DFT results

[HISS] ordered CdS₀.₆Te₀.₄ (No. 44), (1 0 0) surface plane, 4.3 Å thin film: theoretical smallest direct gap = 3.311 eV
[r²SCAN] Ga4Al2N5P (Cm), C substituting for P, 1 in 6: theoretical gap between filled and empty levels = 0.000 eV
[r2SCAN+D3(BJ)] Au₂CuSn₃ (No. 182), (112̄0) surface plane, 11.1 Å thin film: density of states within about 0.2 eV of the Fermi level = 0.440 states/eV per atom
[r²SCAN] silver gallium selenide (AgGaSe₂) (No. 115): theoretical band gap = 0.32 eV [experiment: AgGaSe2 (I-42d): band gap = 1.83 eV]
[rigid-ion Morse (force field)] ordered Mg₀.₅Zn₀.₅SiO₃ (No. 15): shear modulus (Hill average) = 57.56 GPa, Young's modulus (Hill average) = 144.1 GPa, Poisson's ratio (Hill average) = 0.251, longitudinal speed of sound in a polycrystal = 6.923 km/s, transverse speed of sound in a polycrystal = 3.990 km/s, elastic Debye temperature = 591.2 K
[HISS] Ca3Cu2O4Br2 (I4/mmm): density of states within about 0.4 eV of the Fermi level = 0.109 states/eV per atom
[GGA-PBEsol] FeRhCo₂ (No. 119): formation energy = 0.06 eV/atom
[r²SCAN] SrMg₂F₆ (No. 162), (112̄0) surface plane, 10.5 Å thin film: theoretical band gap = 7.00 eV
[rVV10] InSe₃ (No. 1): bulk modulus = 22 GPa
[HSE] Ta₂Ge (No. 62), (1 0 0) surface plane, 6.8 Å thin film: work function = 3.38 eV
[r²SCAN] ordered Hf₀.₅Ti₁.₅P (No. 107), (1 0 0) surface plane, 7.2 Å thin film: density of states within about 0.2 eV of the Fermi level = 0.986 states/eV per atom
[GGA-PBEsol] Pd2AsTe (P21/c), (010) surface, 6.4 Å film: surface energy = 0.74 J/m2